compound	space group	system	functional	remark	result	expt.
TaN	-	(11-20) film, about 7 Å thick	LDA	-	lattice constant a 2.848 Å; lattice constant b 5.029 Å; mean distance to the nearest neighbour 2.121 Å; height between the outermost atoms 5.668 Å	-
GeSi2	Cm	As substituting for Si (site 8 of 8), 1 in 16	PBEsol	-	lattice constant a 20.19 Å; lattice constant b 3.913 Å; lattice constant c 6.780 Å; mean distance from the doped site to its 4 nearest neighbours 2.461 Å; change in volume per atom 0.255 %	-
Al₉Rh₂	-	film with its surfaces parallel to the (001) planes, about 9 Å thick	PBEsol	-	lattice constant a 6.319 Å; lattice constant b 6.417 Å; mean distance to the nearest neighbour 2.472 Å; height between the outermost atoms 8.100 Å	-
PtSSe₃Sn	P3m1, trigonal	As_Se (site 1 of 3), 1 in 12	PBE+D3(BJ)	-	lattice constant a 3.794 Å; lattice constant c 10.35 Å; mean distance from the doped site to its 3 nearest neighbours 2.508 Å; change in volume per atom -1.817 %	-
Al₆TaTi	P4/mmm, tetragonal	W_Ta, 1 in 4	r2SCAN	-	lattice constant a 3.815 Å; lattice constant c 8.516 Å; mean distance from the doped site to its 12 nearest neighbours 2.799 Å; change in volume per atom -0.868 %	-
BiBr₃	C2/m, monoclinic	Pb_Bi, 1 in 8	r²SCAN+D3(BJ)	-	lattice constant a 7.151 Å; lattice constant b 12.38 Å; lattice constant c 6.843 Å; mean distance from the doped site to its 6 nearest neighbours 2.882 Å; change in volume per atom -0.404 %	-
AlGa₃Sb₄	R3m, rhombohedral	Ti_Ga (site 1 of 3), 1 in 12	r2SCAN	-	lattice constant a 4.357 Å; lattice constant c 42.72 Å; mean distance from the doped site to its 4 nearest neighbours 2.707 Å; change in volume per atom 0.764 %	-
S₃SeSn₂	P3m1, trigonal	-	PBE+D3(BJ)	-	lattice constant a 3.709 Å; lattice constant c 11.72 Å	-
fluorite-type Al₂Cu	-	Co_Cu, 12.5% Co	PBE	-	lattice constant a 5.776 Å; mean distance from the doped site to its 8 nearest neighbours 2.422 Å; change in volume per atom -0.547 %	-
Cd₂S₂SeZn	I-4m2, tetragonal	-	r2SCAN	-	lattice constant a 4.080 Å; lattice constant c 17.58 Å; density 4.918 g/cm³; mean distance to the nearest neighbour 2.474 Å; shortest distance between two atoms 2.376 Å	-
BaBi₂Mg₂	P-3m1, trigonal	-	PBE	-	lattice constant a 4.914 Å; lattice constant c 8.310 Å	a = 4.86, c = 8.22 Å (diffraction)
Mg2PCl	P3m1	-	PBE	-	lattice constant a 3.951 Å; lattice constant c 6.514 Å; density 2.169 g/cm³; mean distance to the nearest neighbour 2.514 Å; shortest distance between two atoms 2.456 Å	-
Ba₂O₆SnTi	Fm-3m, cubic	Nb_Ti, 1 in 4	PBE	-	lattice constant a 8.259 Å; mean distance from the doped site to its 6 nearest neighbours 1.996 Å; change in volume per atom 2.477 %	-
Ge₃LiSr₂	Pnnm, orthorhombic	-	PBEsol	-	lattice constant a 11.01 Å; lattice constant b 11.73 Å; lattice constant c 4.562 Å	-
willemite-II N₄Si₃	-	O_N, 6.25% O	PBE	-	lattice constant a 6.509 Å; mean distance from the doped site to its 3 nearest neighbours 1.836 Å; change in volume per atom 0.957 %	-
BaClSb	Cc, monoclinic	-	PBE	-	lattice constant a 9.716 Å; lattice constant b 5.333 Å; lattice constant c 9.849 Å; density 4.264 g/cm³; mean distance to the nearest neighbour 2.956 Å; β of the conventional cell 116.0 °	-
AgLiP₂S₆	C2, monoclinic	As_S (site 4 of 4), 8.33% As	PBEsol	-	lattice constant a 10.79 Å; lattice constant b 6.978 Å; lattice constant c 6.399 Å; mean distance from the doped site to its nearest neighbour 2.203 Å; change in volume per atom -0.726 %	-
B1 MnO	-	-	PBE	not the ground state	lattice constant a 4.444 Å	a = 4.445 Å (manganosite)
PtSTe	P3m1	Sb substituting for S, 25% Sb	PBE+D3(BJ)	-	lattice constant a 3.868 Å; lattice constant c 4.918 Å; mean distance from the doped site to its 3 nearest neighbours 2.665 Å; change in volume per atom 5.946 %	-
CPbSiTe	-	2D sheet	PBEsol	-	lattice constant a 3.807 Å; height between the outermost atoms 4.186 Å	-
As	-	2D sheet, under +2% of biaxial strain in its plane	LDA	-	lattice constant a 3.792 Å; lattice constant b 4.348 Å; height between the outermost atoms 2.380 Å	-
AlSb	Cmc2₁, orthorhombic	under +0.5% of biaxial strain in the (11-20) plane	PBEsol	-	lattice constant a 4.335 Å; lattice constant b 7.570 Å; lattice constant c 7.196 Å	-
Ga₂SSe	P6₃mc, hexagonal	under -1.5% of biaxial strain in the (0001) plane	PBE+D3(BJ)	-	lattice constant a 3.625 Å; lattice constant c 15.86 Å	-
Au	Fm-3m	-	PBEsol	-	lattice constant a 4.081 Å; density 19.24 g/cm³; mean distance to the nearest neighbour 2.886 Å; mean distance from Au to its 12 nearest neighbours 2.886 Å	a = 4.07 Å (face-centered cubic, 293 K, printed as angstrom, possibly old kX scale), density = 19.3 g/cm³ (pure)
C₂HfSi	R3m, rhombohedral	Ga_Si, under +2.25% of biaxial strain in the (0001) plane (on the ordered crystal's own axes), 1 in 7	PBE	-	lattice constant a 3.384 Å; lattice constant c 16.59 Å; mean distance from the doped site to its 4 nearest neighbours 2.188 Å; change in volume per atom 0.019 %	-
Ta2Si	I4/mcm	-	r2SCAN	-	lattice constant a 6.169 Å; lattice constant c 5.048 Å	a = 6.1 Å (tetragonal)
GeO₄Si	Cmmm, orthorhombic	N_O (next to 2 Ge and 1 Si), under -1% of biaxial strain in the (001) plane ({001} on the underlying tetragonal axes), 12.5% N	PBEsol	-	lattice constant a 6.001 Å; lattice constant b 6.067 Å; lattice constant c 2.826 Å; mean distance from the doped site to its 3 nearest neighbours 1.849 Å; change in volume per atom 0.869 %	-
Br₂Pb	Pnma, orthorhombic	-	rev-vdW-DF2	-	lattice constant a 7.521 Å; lattice constant b 4.449 Å; lattice constant c 12.99 Å; density 5.607 g/cm³; mean distance to the nearest neighbour 3.046 Å; mean spacing of the layers 6.497 Å	Br2Pb (orthorhombic, Pnma): density = 6.69 g/cm³ (298 K)
delafossite AlCuO₂	R-3m, rhombohedral	Si_Al, 1 in 7	PBEsol	-	lattice constant a 2.824 Å; lattice constant c 17.24 Å; mean distance from the doped site to its 6 nearest neighbours 1.809 Å; change in volume per atom -0.082 %	-
AgAs₂LiSn	P-4m2, tetragonal	-	PBE	-	lattice constant a 4.440 Å; lattice constant c 6.018 Å; density 5.365 g/cm³; mean distance to the nearest neighbour 2.673 Å; mean distance from As to its 6 nearest neighbours 2.700 Å	-
Te	P4/mmm, tetragonal	Se_Te (site 1 of 2), 6.25% Se	PBEsol	-	lattice constant a 3.142 Å; lattice constant c 3.120 Å; mean distance from the doped site to its 6 nearest neighbours 3.090 Å; change in volume per atom -1.446 %	-
IrCuAl2	P4/mmm	-	PBEsol	-	lattice constant a 2.965 Å; lattice constant c 5.979 Å; density 9.783 g/cm³; mean distance to the nearest neighbour 2.567 Å; shortest distance between two atoms 2.559 Å	-